Compound; Space group; Case; Theory; Cell volume per atom [Å^3/atom]; measured
SrGeF6; Fm-3m; -1.2% biaxial strain in the (111) plane; rev-vdW-DF2; 19.0; -
SnGe6Si; P3m1, trigonal; -; DFT (PBEsol); 23.8; -
InGa2AlP4 (indium gallium aluminum phosphide); Amm2, orthorhombic; -; GFN1-xTB (tight binding); 22.9; -
NiAs-type magnesium selenide; -; -; DFT (PBEsol); 20.3; -
Nb2Pt3Zn intermetallic; P4/mmm, tetragonal; -; HSE06 hybrid DFT; 15.4; -
MgBe2HgTe4 (magnesium beryllium mercury telluride); P-42m, tetragonal; -; MACE-MPA-0 (machine-learned potential); 28.7; -
Mg2Zn4Se4STe; P1, triclinic; -; PET-MAD-S 1.6 (machine-learned potential); 24.3; -
trinickel aluminide; Fm-3m, cubic; -; EAM (force field); 10.6; -
FeIrSi8; Cmmm; -; HSE12s; 14.8; -
YHf2Ir2; Fmmm; -; optB88-vdW; 21.7; -
TaNb2Pd3; P4/mmm; -; SG4; 15.8; -
lithium indate; R-3m, rhombohedral; -; DFT (PBEsol); 10.9; -
Rb2ZnCl4; I4/mmm; -; r²SCAN+D3(BJ)-ATM; 27.8; Rb2ZnCl4 (Pnma): volume = 29.95 Å³/atom (diffraction)
BeZnCd2S4; P-42m; -; DFT (PBEsol); 20.3; -
Nb3MoCN2; Imm2, orthorhombic; -; PET-MAD-S 1.6 (machine-learned potential); 11.9; -
Ga4P3As; R-3m, rhombohedral; -; r2SCAN meta-GGA; 17.3; -